HSEsol predicts that Bi8Ge6O23(O2) [P1] has an atomic volume of 15 A^3/atom.

r²SCAN+U gives La4Co3WO12 [P21/c] an atomic volume of 13 A^3/atom.

r2SCAN predicts that TaNiP [Pnma] has an atomic volume of 13 A^3/atom.

r²SCAN+U gives Al3VO6 [P-1] an atomic volume of 9 A^3/atom.

r2SCAN predicts that Ta2O5 [I4/m] has an atomic volume of 16 A^3/atom. Experimentally, Ta2O5 (Pmmm) has a volume of 12.73 Å³/atom (diffraction).

r2SCAN gives Dy2W3O12 [R-3c] an atomic volume of 22 A^3/atom. In the lab, Dy2W3O12 (C2/c) shows a volume of 13.48 Å³/atom (diffraction).

HSE06 predicts that MgB2O4 [I-4] has an atomic volume of 8 A^3/atom.

HSEsol predicts that Ag16In16TeSe16S15 [P1] has an atomic volume of 26 A^3/atom.

r²SCAN+rVV10 predicts that CuAu-ordered CuInSe2 has an atomic volume of 24 A^3/atom. Experimentally, CuInSe2 (I-42d) has a volume of 24.30 Å³/atom (293 K, diffraction).

r2SCAN gives Ca9W2O9 [P4/nmm] an atomic volume of 14 A^3/atom.

r2SCAN gives Ni5Pd [Cmmm] an atomic volume of 11 A^3/atom.

r2SCAN predicts that TaFeGe [Pnma] has an atomic volume of 15 A^3/atom.

r2SCAN predicts that Fe9Sn7 [R-3m] has an atomic volume of 17 A^3/atom.

r²SCAN+rVV10 predicts that Zn3Ga2Ge3As8 [P-4] has an atomic volume of 22 A^3/atom.

r2SCAN gives MgZr16CdC8Te6 [P-6] an atomic volume of 18 A^3/atom.

r2SCAN predicts that ScGe [Cmcm] has an atomic volume of 19 A^3/atom.

r2SCAN predicts that Mo7TeO24 [P1] has an atomic volume of 13 A^3/atom.

r2SCAN predicts that YbAl26B54 [P6/mmm] has an atomic volume of 9 A^3/atom.

r²SCAN+rVV10 gives Y2CClF [P3m1] an atomic volume of 18 A^3/atom.

r2SCAN gives Pt4In [P4/m] an atomic volume of 16 A^3/atom.

r2SCAN predicts that Tb2Tc3Ga [R-3m] has an atomic volume of 18 A^3/atom.

r2SCAN predicts that Ni2Pd4GaSi5 [Pmc21] has an atomic volume of 14 A^3/atom.

r2SCAN gives K3BaTcSb3F24 [Pmm2] an atomic volume of 17 A^3/atom.

r2SCAN predicts that Sr10As2Se7 [C2/m] has an atomic volume of 32 A^3/atom.

r2SCAN predicts that Ti2BeAl [P4/mmm] has an atomic volume of 15 A^3/atom.

r²SCAN+rVV10 gives ordered Ga0.2Al0.8P [Cmc2_1] an atomic volume of 20 A^3/atom.

r2SCAN predicts that NaPt8 [P-3m1] has an atomic volume of 15 A^3/atom.

r2SCAN predicts that Mg4Rh5Hg2 [I4/mmm] has an atomic volume of 16 A^3/atom.

r2SCAN gives CdGa2SiP4 [I-42m] an atomic volume of 21 A^3/atom.

r2SCAN gives Mg5Sn2 [Ibam] an atomic volume of 23 A^3/atom.

HSE06 predicts that CaHf(BO3)2 [R-3] has an atomic volume of 11 A^3/atom.

r²SCAN+rVV10 predicts that Ga2Te2S [Cc] has an atomic volume of 28 A^3/atom.